DFT results

r2SCAN run on ordered In0.25Al1.75NP (Cm), Ge_Al center (site 7 of 7), dopant: Ge, 7.14% finished: unit-cell edge length a = 23.27 Å, lattice parameter b = 3.550 Å, c = 6.136 Å, average distance from the dopant site to its 2 nearest neighbors = 1.978 Å, change in average atomic volume = 0.697 %
r2SCAN+D3(BJ) run on Mg3ICl5 (P31m) finished: unit-cell edge length a = 6.404 Å, c = 6.278 Å
GFN1-xTB (tight binding) run on SiGe5C6 (P31m) finished: electron band mass = 0.40 m0
LDA run on TaScO4 (I-4m2), F_O center (next to 1 Sc and 2 Ta), dopant: F, 25% (remark: doubtful) finished: total spin moment m_s of the cell = 0.118 μB, highest spin moment of any atom = 0.036 μB
MACE-MPA-0 (machine-learned potential) run on ZrCs2I6(111) surface (Fm-3m), 20.0 Å thick layer finished: surface energy γ = 0.02 J/m^2
GFN1-xTB (tight binding) run on Si3CGe2 (Cm), neutral Si vacancy (site 3 of 6), 36-atom cell finished: average DOS within approximately ±0.4 eV of the Fermi level = 0.196 states/eV per atom
PBE+D3(BJ) run on rutile SnO2 (P42/mnm), (100) surface, 11.9 Å film finished: computed direct gap E_g,dir = 1.348 eV; vs measured: bulk SnO2 (P42/mnm): band gap = 3.6 eV (300 K, optical)
PBEsol run on Sn2SiGeO8 (Immm) finished: density = 6.222 g/cc, average nearest-neighbor distance ⟨d_NN⟩ = 1.863 Å, unit-cell edge length a = 6.019 Å, lattice parameter b = 6.367 Å, c = 6.492 Å, mean interatomic distance between silicon and its 6 nearest neighbouring atoms = 1.832 Å
MS2 run on VWTa2P4 (P3m1) finished: average DOS within approximately ±0.4 eV of the Fermi level = 0.304 states/eV per atom
PBE run on orthorhombic HfSrO3 (Pnma) finished: computed max. energy gap near E_F = 4.179 eV, computed E_LUMO − E_HOMO = 4.179 eV; vs measured: HfSrO3 (Pnma): band gap = 6.1 eV (film, spectroscopic ellipsometry)
PET-OMat-S (machine-learned potential) run on ordered GaSbSe0.5S0.5Te2 (Imm2) finished: atomic volume = 27.6 Å^3/atom
PBEsol+D3(BJ) run on In3GaN4 (Cm) (remark: doubtful: so small a gap may close between the k-points) finished: computed bandgap energy = 0.08 eV
PBE run on alpha-AlLiO2(11-20) surface, 8.5 Å thick layer finished: EA = 2.35 eV
PBE run on Pt2Pd3, (100) film, about 8 Å thick ({211} on the underlying cubic axes), with Ru for the outermost Pd finished: average DOS within approximately ±0.2 eV of the Fermi level = 1.554 states/eV per atom, DOS spin polarization near E_F = -9.42 %, highest spin moment of any atom = 1.101 μB
r2SCAN run on Ti8C5 (R-3m) finished: atomic volume = 12.4 Å^3/atom
PET-OMat-S (machine-learned potential) run on Ga2AlAs3 (Pm) finished: Hill-averaged shear modulus G_H = 39.25 GPa, polycrystalline Young's modulus (Hill) = 97.20 GPa, frequency of the highest optical mode at Γ in the computed cell = 353.4 1/cm, ν (Hill average) = 0.238, Vickers hardness (empirical model) = 5.927 GPa, polycrystalline longitudinal sound velocity = 5.002 km s⁻¹
PBEsol run on α-PbO2-type GeO2 (Pbcn), (001) surface, 4.8 Å film finished: ionisation energy = 8.31 eV
PBE run on ordered Hf0.5Zr0.5N (P-6m2), V_N^{0} center, relative to the pure elements, supercell of 36 atoms finished: defect formation enthalpy ΔH_f = 3.30 eV
HSE06+D3(BJ) run on ZnCd2S3(11-20) surface (P3m1), 4.1 Å thick layer finished: EA = 3.40 eV
LDA run on CuNiCoRu(100) surface (I-4m2), 3.6 Å thick layer (remark: doubtful: it includes the strain energy of another functional's geometry) finished: surface energy γ = 2.56 J/m^2
PBE run on TaTiLaO6(11-20) surface (P312), 10.5 Å thick layer finished: EA = 3.84 eV
r2SCAN run on ordered GaSe0.5S0.5, 2D sheet finished: unit-cell edge length a = 3.689 Å, average nearest-neighbor distance ⟨d_NN⟩ = 2.401 Å, vertical height h between the lowest and highest atoms = 4.652 Å, mean interatomic distance between selenium and its 3 nearest neighbouring atoms = 2.440 Å
PBEsol run on Al finished: average DOS within approximately ±0.2 eV of the Fermi level = 0.384 states/eV per atom, average Fermi velocity = 14.92 10⁵ m/s
PET-OMat-S+D3(BJ) (machine-learned potential) run on BiSbSe2Te (R3m), 2D sheet, number of layers: 1 finished: cleaving energy = 0.39 J/m^2